Nb5Ga3 (I4/mcm): calculated and measured properties

Volume. Calculations give 17.34 Å³/atom with RPBE, 16.7 Å³/atom with PBE0, 17.02 Å³/atom with PBE, 16.71 Å³/atom with r2SCAN+D4, 16.71 Å³/atom with HSE06, 16.97 Å³/atom with MACE-MPA-0 (a learned potential that was trained on PBE), at its own relaxed structure and not DFT's, 16.98 Å³/atom with optB88-vdW, 16.81 Å³/atom with r2SCAN, 16.45 Å³/atom with PBEsol, 16.98 Å³/atom with PET-OMATPES (a learned potential that was trained on r2SCAN), at its own relaxed structure and not DFT's, 16.88 Å³/atom with r2SCAN-L, 16.54 Å³/atom with revTPSS, 16.55 Å³/atom with r2SCAN+D3 and 16.08 Å³/atom with LDA. In the lab it is 16.78 Å³/atom (diffraction).

Lattice constant c. Calculations give 5.028 Å with vdW-DF-cx, 5.042 Å with r2SCAN+D4, 5.054 Å with r2SCAN, 5.071 Å with r2SCAN-L, 5.089 Å with BEEF-vdW, 4.963 Å with HSE06+D3, 5.077 Å with optB88-vdW, 4.976 Å with LDA, 5.015 Å with PBEsol, 5.043 Å with HSE06, 5.033 Å with PBE0, 5.079 Å with PBE, 5.046 Å with vdW-DF3-opt2 and 5.024 Å with r2SCAN+D3. Measurements give 5.07 Å (W5Si3 type) and 5.06 Å (diffraction structure refinement).

Band gap. Calculations give 0.00 eV with BEEF-vdW, 0.00 eV with HSE06, 0.00 eV with revTPSS, 0.00 eV with r2SCAN, 0.00 eV with PBEsol and 0.00 eV with r2SCAN+SOC. In the lab it is 0 eV (tetragonal, a metal, no gap).